Simulation summary

YHfTaO6 in P21/c
functional: r2SCAN meta-GGA
formation energy: -3.62 eV atom⁻¹

CaMgS<sub>2</sub> in R-3m
functional: r2SCAN meta-GGA
ρ<sub>calc</sub>: 2.63 g/cm^3
energy above the convex hull of competing phases: 28 meV atom⁻¹
E<sub>coh</sub> per atom: 4.47 eV atom⁻¹

GeTe<sub>3</sub>Y in C2/m
functional: r2SCAN meta-GGA
calculated energy band gap: 1.03 eV

Hf2W3Ru in R-3m, (11-26) surface
functional: r2SCAN meta-GGA
work function Φ: 3.95 eV

Ca<sub>3</sub>Ga<sub>3</sub>Ge<sub>2</sub>O<sub>14</sub>Sb in P321, (10-10) face
functional: r2SCAN meta-GGA
surface energy per unit area: 1.02 J/m^2

Ir<sub>3</sub>PtSn<sub>4</sub> in Pmn2<sub>1</sub>
functional: DFT-LDA
ρ<sub>calc</sub>: 13.62 g/cm^3
energy above the convex hull of competing phases: 4 meV atom⁻¹
electronic DOS g(E<sub>F</sub>): 0.40 per eV per atom

Zr3N2Se2 in P63/mmc, (0001) surface
functional: r2SCAN meta-GGA
surface energy per unit area: 0.04 J/m^2

Ac<sub>2</sub>GeMgO<sub>6</sub> in R-3
functional: SCAN
formation energy: -3.13 eV atom⁻¹

LaRhO3 in Pbcm
functional: HSE06 hybrid DFT
volume: 12.3 Å^3/atom
measured: LaRhO3 (Pnma): volume = 12.43 Å³/atom (294 K, diffraction)

AsGe<sub>8</sub>Sb<sub>2</sub>Te<sub>5</sub>Zr<sub>8</sub> in P4mm
functional: r2SCAN meta-GGA
calculated energy band gap: 0.00 eV

Ga3BN4 in Cm
functional: r2SCAN meta-GGA
ρ<sub>calc</sub>: 5.77 g/cm^3
energy above the convex hull of competing phases: 271 meV atom⁻¹
E<sub>coh</sub> per atom: 4.80 eV atom⁻¹

NaLa3Ga4 in Pmmn
functional: r²SCAN+rVV10
volume: 27.4 Å^3/atom

LuTa3O9 in P21/m
functional: r²SCANh
calculated direct band gap: 4.93 eV
calculated SOC-corrected band gap: 4.74 eV
ρ<sub>calc</sub>: 9.11 g/cm^3
energy above the convex hull of competing phases: 4 meV atom⁻¹

GaHfSn in Cmcm, no spin
functional: r2SCAN meta-GGA
volume: 20.2 Å^3/atom

Au<sub>7</sub>Cu<sub>11</sub>Si<sub>2</sub> in Cm
functional: r2SCAN meta-GGA
volume: 13.7 Å^3/atom

Al<sub>8</sub>Mo<sub>63</sub>Rh<sub>9</sub> in P4/mmm
functional: r2SCAN meta-GGA
B<sub>0</sub>: 256 GPa

FeMgO<sub>2</sub> in P2<sub>1</sub>/c
functional: r²SCAN+U
B<sub>0</sub>: 168 GPa

TlAcTe2 in R-3m
functional: r²SCAN+rVV10
volume: 39.7 Å^3/atom

CeMnGe in P4/nmm
functional: r2SCAN meta-GGA
volume: 21.9 Å^3/atom

PbPd<sub>5</sub> in P6/mmm
functional: r2SCAN meta-GGA
volume: 17.8 Å^3/atom

Li2CaTiO4 in I-42m
functional: r²SCAN+U
ρ<sub>calc</sub>: 3.09 g/cm^3
energy above the convex hull of competing phases: 33 meV atom⁻¹

AsCo<sub>2</sub>Ge in Pmn2<sub>1</sub>, (1 0 1) face
functional: RPBE
adsorption energy of atomic hydrogen at the GGA-RPBE level: -0.20 eV

MoZn in Cmme, (001) surface
functional: DFT (PBEsol)
surface energy per unit area: 1.04 J/m^2

La<sub>5</sub>O<sub>11</sub> in Cm
functional: r2SCAN meta-GGA
B<sub>0</sub>: 98 GPa

LiAlO2 in I-42d
functional: r²SCAN+U
ρ<sub>calc</sub>: 2.72 g/cm^3
measured: LiAlO2 (γ, P41212): density = 2.55 g/cm³

CdCu<sub>2</sub>Se<sub>4</sub>Si in I-42m, element: Se
functional: r²SCAN, initial state alone
average selenium 3d5/2 XPS binding energy (initial-state estimate): 53.80 eV
maximum Se 3d5/2 BE difference between sites (initial-state estimate): 0.00 eV

Cd<sub>8</sub>Cu<sub>16</sub>GeS<sub>24</sub>Si<sub>8</sub>Te<sub>7</sub> in Cm
functional: r²SCANh
calculated energy band gap: 0.76 eV

In<sub>2</sub>O<sub>5</sub>Si<sub>2</sub> in Iba2, no spin
functional: r2SCAN meta-GGA
volume: 16.9 Å^3/atom

CuSbSc in P-6m2
functional: r2SCAN meta-GGA
shear modulus G: 39 GPa
Young's modulus (Y): 102 GPa

ZnSnSbP in Cc
functional: r²SCAN+rVV10
net magnetization: 0.00 Bohr magnetons per atom

Hf<sub>3</sub>N<sub>40</sub>NbZn<sub>19</sub>Zr<sub>16</sub> in Cm
functional: r2SCAN meta-GGA
ρ<sub>calc</sub>: 6.63 g/cm^3
energy above the convex hull of competing phases: 40 meV atom⁻¹
E<sub>coh</sub> per atom: 5.34 eV atom⁻¹
electronic DOS g(E<sub>F</sub>): 0.15 per eV per atom

CdTeI6 in R3
functional: r²SCAN+rVV10
B<sub>0</sub>: 14 GPa